First-principles data

- Y₂Rh₃Cu (#166): OFR2 density of states within about 0.2 eV of the Fermi level 0.737 states/eV per atom
- MnIr₂ (#65), +1.2% uniaxial strain parallel to [010]: HSE06 density of states within about 0.2 eV of the Fermi level 0.700 states/eV per atom, spin polarisation near the Fermi level 28.89 %, largest spin moment on one atom 4.078 μB, energy relative to the unstrained cell 1.457 meV/atom, uniaxial stress, positive in tension 2.800 GPa
- cubic rhenium trioxide (#221), 3 GPa: LDA density of states within about 0.2 eV of the Fermi level 0.210 states/eV per atom, mean Fermi velocity 9.014 10⁵ m/s, Drude plasma energy (mean over directions) 5.869 eV, resistivity times mean free path, ρλ (mean over directions) 12.85 10⁻¹⁶ Ω m² [expt.: ReO3 (Pm-3m) at ambient pressure: plasma energy 5.5 eV]
- MoPd₂ (#166): HSE06 density of states within about 0.2 eV of the Fermi level 0.771 states/eV per atom, mean Fermi velocity 5.564 10⁵ m/s
- Ba2MgIn3 (Cm), at 1 GPa: optB88-vdW density of states within about 0.2 eV of the Fermi level 0.570 states/eV per atom
- BaPt2 (Fd-3m): r2SCAN+rVV10 density of states within about 0.2 eV of the Fermi level 0.508 states/eV per atom
- ZrAuZn₄ (#191): AM05 density of states within about 0.2 eV of the Fermi level 0.387 states/eV per atom
- BaHfBi₂ (#166), under biaxial strain of +2% in the (0001) plane, other dimensions fixed: HSE06 density of states within about 0.2 eV of the Fermi level 0.145 states/eV per atom, energy relative to the unstrained cell 8.628 meV/atom, mean in-plane stress, positive in tension 1.946 GPa
- HfBe2 (P6/mmm): HISS density of states within about 0.2 eV of the Fermi level 0.373 states/eV per atom, mean Fermi velocity 7.173 10⁵ m/s
- TiNb5 (C2/m): HSE06 density of states within about 0.2 eV of the Fermi level 1.127 states/eV per atom
- FeCoNi₂ (#123), -2% equibiaxial strain in (001): r²SCAN density of states within about 0.2 eV of the Fermi level 0.555 states/eV per atom, mean Fermi velocity 4.174 10⁵ m/s, spin polarisation near the Fermi level -49.77 %, largest spin moment on one atom 3.017 μB, energy relative to the unstrained cell 9.486 meV/atom, mean in-plane stress, positive in tension -7.429 GPa
- WP2 (Cmc21), +1% biaxial strain in the (001) plane: r²SCAN density of states within about 0.2 eV of the Fermi level 0.177 states/eV per atom, energy relative to the unstrained cell 3.833 meV/atom, mean in-plane stress, positive in tension 4.054 GPa
- molybdenum triboride (#166): r2SCAN+SOC density of states within about 0.2 eV of the Fermi level 0.113 states/eV per atom
- PbTe₃ (#123), in the SnTe₃ lattice: AM05 (remark: doubtful: the k-mesh, or the interpolation on it, may be too coarse) density of states within about 0.2 eV of the Fermi level 0.424 states/eV per atom, mean Fermi velocity 10.88 10⁵ m/s
- Tl₂BaPtO₄ (#119): HSE03 density of states within about 0.2 eV of the Fermi level 0.210 states/eV per atom
- MoAlC (#129): HSE06 density of states within about 0.2 eV of the Fermi level 0.339 states/eV per atom
- vanadium diantimonide (#140): LDA density of states within about 0.2 eV of the Fermi level 0.838 states/eV per atom
- NbRuNiAl (I-4m2): r2SCAN-L density of states within about 0.2 eV of the Fermi level 0.640 states/eV per atom, mean Fermi velocity 2.277 10⁵ m/s
- Fe₂NiGa inverse Heusler alloy: r2SCAN-L density of states within about 0.2 eV of the Fermi level 0.468 states/eV per atom, mean Fermi velocity 4.293 10⁵ m/s, spin polarisation near the Fermi level -7.54 %, largest spin moment on one atom 2.679 μB
- Mo₅Pt (#65), in the V₅Pt lattice: r2SCAN+SOC density of states within about 0.2 eV of the Fermi level 0.915 states/eV per atom
- ordered Zr₁.₅Hf₀.₅N (#38), in the Zr₃TiN₂ lattice: TPSS density of states within about 0.2 eV of the Fermi level 0.484 states/eV per atom
- HfNb₂Mo₃ (#123): OFR2 density of states within about 0.2 eV of the Fermi level 1.079 states/eV per atom
- V7Ir (I4/mmm): HSE06 density of states within about 0.2 eV of the Fermi level 0.655 states/eV per atom
- Cu3Au-type NbIr₃, +1% uniaxial strain parallel to [110]: HSE06 density of states within about 0.2 eV of the Fermi level 0.239 states/eV per atom, mean Fermi velocity 8.152 10⁵ m/s, energy relative to the unstrained cell 2.734 meV/atom, uniaxial stress, positive in tension 5.862 GPa
- D03 trimanganese silicide: HSE06 density of states within about 0.2 eV of the Fermi level 0.299 states/eV per atom, spin polarisation near the Fermi level -100 %, largest spin moment on one atom 1.332 μB [expt.: ordered moment 0.19 μB (DO3, for Mn, A,C site)]
- ZrSi2-type hafnium disilicide: vdW-DF3-opt1 density of states within about 0.2 eV of the Fermi level 0.250 states/eV per atom
- WRu2Cu (Pmmm): r²SCAN density of states within about 0.2 eV of the Fermi level 0.468 states/eV per atom, mean Fermi velocity 3.984 10⁵ m/s, Drude plasma energy (mean over directions) 4.186 eV, resistivity times mean free path, ρλ (mean over directions) 14.35 10⁻¹⁶ Ω m²
- Ti3Al5 (P4/mmm): PBEsol density of states within about 0.2 eV of the Fermi level 0.646 states/eV per atom
- Nb₂Pd (#129), 2 GPa: HSE12s density of states within about 0.2 eV of the Fermi level 0.678 states/eV per atom
- Mg₂PtSn (#194): HSE06 density of states within about 0.2 eV of the Fermi level 0.160 states/eV per atom
- VWS₂Te₂ (#156): rVV10 density of states within about 0.2 eV of the Fermi level 0.337 states/eV per atom, spin polarisation near the Fermi level -70.54 %, shear modulus (Hill average) 22.92 GPa, Young's modulus (Hill average) 58.90 GPa, elastic constant C11 144.6 GPa, elastic constant C12 36.72 GPa
- Mg₄Cu₂In (#166): r²SCAN density of states within about 0.2 eV of the Fermi level 0.331 states/eV per atom